DFT results

Ga4Te3Se3 (P1, No. 1), 6 GPa by PBEsol -> V/N 24.1 Å^3/atom
YAlTe3 (P2_1/m, No. 11) by HSE06 -> V/N 36.0 Å^3/atom
Al5As3Sb2 (I-4m2, No. 119) by LDA -> V/N 24.6 Å^3/atom
2H-TaSe2 (P63/mmc), -0.8% uniaxial strain along [1-100] by HSE06+D3(BJ) -> V/N 20.6 Å^3/atom [experiment: unstrained TaSe2 (P63/mmc): volume = 21.58 Å³/atom (diffraction)]
GaCl2I (C2/m, No. 12), 6 GPa by HSE06+D3 -> V/N 25.8 Å^3/atom
HfNbSe4 (P2/m, No. 10) by HSE06+D3(BJ) -> V/N 21.5 Å^3/atom
CuSnS3 (R-3, No. 148), uniaxial strain ∥ [0001]: -2.25% by HSE06+D3(BJ) -> V/N 19.4 Å^3/atom
Rb2NaP (P6_3/mmc, No. 194) by ωB97X -> V/N 33.5 Å^3/atom
Ga3In2Bi5 (I-4m2), +2.4% biaxial strain in the (100) plane by HSE12 -> V/N 35.4 Å^3/atom
luzonite-type InGa3N4 by GFN1-xTB (tight binding) -> V/N 13.8 Å^3/atom
NaAlSnTe4 (I-4, No. 82) by AM05 -> V/N 37.5 Å^3/atom
nickel monoboride (P6_3/mmc, No. 194) by PET-OMat-S (machine-learned potential) -> V/N 8.5 Å^3/atom [experiment: NiB (Cmcm): volume = 8.02 Å³/atom (diffraction)]
orthorhombic silicon disulfide, uniaxial strain ∥ [100]: +1.5% by PET-MAD-S 1.6+D3(BJ) (machine-learned potential) -> V/N 24.8 Å^3/atom [experiment: unstrained SiS2 (Ibam): volume = 24.96 Å³/atom (diffraction)]
TaNb (Fd-3m, No. 227) by r2SCAN -> V/N 18.1 Å^3/atom
As2SSe2 (C2/m, No. 12) by PET-OMat-S+D3(BJ) (machine-learned potential) -> V/N 21.8 Å^3/atom
HfTiNbZn (P4mm, No. 99) by vdW-DF3-opt1 -> V/N 17.2 Å^3/atom